First-principles data

goethite (HFeO2), AFM stacking of FM (010) layers by WC => V/N 8.3 Å³/atom; vs lab value: HFeO2 (Pnma): volume 8.63 Å³/atom (273 K, diffraction)
monoclinic TiIr2NiSi4 (Pm) by r2SCAN+rVV10 => density of states within about 0.2 eV of the Fermi energy 0.480 states/eV per atom
Hf2TiS3Se3, sheet by PBE => theoretical E_g 0.35 eV
trigonal Zn3SeTe2 (P3m1) by MACE-MPA-0 (machine-learned potential) => K_0 47 GPa
tetragonal HfH2 by WC => density of states within about 0.2 eV of the Fermi energy 0.165 states/eV per atom, mean Fermi velocity ⟨v_F⟩ 5.156 10⁵ m/s
monoclinic Ga4P3N (Cm), +2.4% biaxial strain parallel to (010) by GFN1-xTB (tight binding) => strain energy 10.29 meV per atom, average in-plane stress (σ_xx + σ_yy)/2 (tensile > 0) 3.297 GPa
Sc2CoZrO6 (Fm-3m) by MACE-MPA-0 (machine-learned potential) (remark: without LO-TO splitting) => highest optical phonon frequency at Γ 914 cm⁻¹
orthorhombic NbWCN (Pmm2), +2.25% [010]/[001] shear strain by PW91 => density of states within about 0.2 eV of the Fermi energy 0.117 states/eV per atom
InTe (P63/mmc), -3.6% biaxial strain in the (0001) plane, other dimensions held by HSE06 => theoretical E_g 0.76 eV; vs lab value: InTe (P63/mmc): band gap 1.8 eV (film, 2 layers, scanning tunnelling spectroscopy)
rhombohedral Ge3Si (R-3m), +1.5% biaxial strain parallel to (0001) by Tersoff (force field) => strain energy 5.791 meV per atom, average in-plane stress (σ_xx + σ_yy)/2 (tensile > 0) 2.746 GPa
cubic perovskite SrNbO3, under uniaxial strain of -1.5% in the [110] direction by r²SCAN => V/N 13.1 Å³/atom; vs lab value: unstrained SrNbO3 (Pnma): volume 13.07 Å³/atom (diffraction)
β-NiAs2 by PBE => V/N 16.7 Å³/atom; vs lab value: volume 16.29 Å³/atom (diffraction)
Zn3S2Se (P3m1), +4.5% biaxial strain in the (0001) plane by PBE => hole conductivity effective mass (directional harmonic mean) 0.539 m_0, strain energy 32.61 meV per atom, average in-plane stress (σ_xx + σ_yy)/2 (tensile > 0) 5.157 GPa
AgP2BiSe6, atomically thin sheet, biaxial strain ε_∥ = +3% by HSE06@PBE => ionisation energy 6.35 eV
HfZrS4, atomically thin sheet by SCAN => EA 5.23 eV
trigonal HfTa2NbN4 (P3m1) by PBE => theoretical density 10.55 g/cm3, average distance from each atom to its closest neighbor 2.015 Å, lattice parameter a 3.219 Å, length of lattice vector c 12.08 Å, mean bond length between the Hf site and its 4 nearest neighbours 2.093 Å
monoclinic Hf4ZnSn (C2/m), +3% biaxial strain parallel to (001) by revPBE => V/N 22.1 Å³/atom
TaVH (Cm), -3% biaxial strain in the (001) plane, other dimensions held by PBEsol => density of states within about 0.2 eV of the Fermi energy 0.576 states/eV per atom, mean Fermi velocity ⟨v_F⟩ 4.709 10⁵ m/s, strain energy 31.80 meV per atom, average in-plane stress (σ_xx + σ_yy)/2 (tensile > 0) -16.03 GPa
tetragonal CuTlSe2 (I-42d), -0.75% biaxial strain parallel to (001) by PBEsol => strain energy 0.550 meV per atom, average in-plane stress (σ_xx + σ_yy)/2 (tensile > 0) -0.430 GPa
cubic SnC7 (P-43m) by GFN1-xTB (tight binding) => electron band mass 0.43 m_0
α-Sn (Fd-3m) by optB88-vdW => V/N 37.4 Å³/atom; vs lab value: volume 34.19 Å³/atom (diffraction)
hexagonal WMoTe4 (P-6m2) by LDA => elastic stiffness coefficient c33 53.53 GPa, elastic stiffness coefficient c44 27.47 GPa, Poisson's ratio ν_H in the Hill approximation 0.172
Mo2Se2STe, atomically thin sheet by HSE06 (remark: doubtful) => EA 3.39 eV
2H-WSe2, under uniaxial strain of +3% in the [11-20] direction by PBE0 => theoretical direct band gap 2.543 eV; vs lab value: unstrained WSe2 (2H, P63/mmc): smallest direct gap 1.71 eV (77 K, A exciton transition energy, exciton binding not added)